Li3NbO4 (space group I4/mmm) (-1.5% biaxial strain in the (110) plane) was studied in DFT-LDA, where its average volume per atom equals 8 Å^3/atom. Experimentally, unstrained Li3NbO4 (C2/m) has a volume of 9.48 Å³/atom (300 K, diffraction).

ZnRuGa (space group Cmcm) was studied in r2SCAN+SOC, where its average volume per atom equals 14 Å^3/atom.

Within rev-vdW-DF2, ordered Zn0.5Cd0.5S0.5Se0.5 (space group Cm) is found to have an average volume per atom of 25 Å^3/atom.

CaHgF4 (space group P4/mmm) was studied in r2SCAN+D3(BJ), where its average volume per atom equals 14 Å^3/atom.

MgZnSi (space group F-43m) was studied in r2SCAN+rVV10, where its average volume per atom equals 17 Å^3/atom.

Ti3Al (space group I4/mmm) was studied in r2SCAN+D3(BJ)-ATM, where its average volume per atom equals 16 Å^3/atom. As measured, Ti3Al (P63/mmc) has a volume of 16.72 Å³/atom (300 K, diffraction).

CaNb2O6 (space group C2/m) ((001) biaxial strain, ε = +1%) was studied in BEEF-vdW, where its average volume per atom equals 14 Å^3/atom. Experimentally, unstrained CaNb2O6 (Pbcn) has a volume of 12.41 Å³/atom (diffraction).

Within PET-MAD-S 1.6+D3(BJ) (machine-learned potential), KGaSi (space group P63/mmc) is found to have an average volume per atom of 26 Å^3/atom.

MnFePt4Ni4 (space group P2/m) was studied in r2SCAN+rVV10 (remark: not the ground state), where its average volume per atom equals 13 Å^3/atom.

L12 AuAg3 was studied in OFR2, where its average volume per atom equals 17 Å^3/atom.

B1 TaC was studied in MACE-MPA-0 (machine-learned potential), where its average volume per atom equals 11 Å^3/atom. When it is measured, the volume is 11.04 Å³/atom (diffraction).

Within hybrid DFT (HSE06), Mg3AlB8 (space group P6/mmm) is found to have an average volume per atom of 9 Å^3/atom.

Within TM, InBSb2 (space group P-4m2) (-1% uniaxial strain along [100]) is found to have an average volume per atom of 25 Å^3/atom.

Li2TlP (space group Fm-3m) was studied in DFT-LDA, where its average volume per atom equals 16 Å^3/atom.

Au3Ag2 (space group C2/m) ((001) biaxial strain, ε = -1.2%) was studied in DFT (PBEsol), where its average volume per atom equals 17 Å^3/atom.

Within DFT-LDA, Li4SrP2 (space group R-3m) is found to have an average volume per atom of 17 Å^3/atom.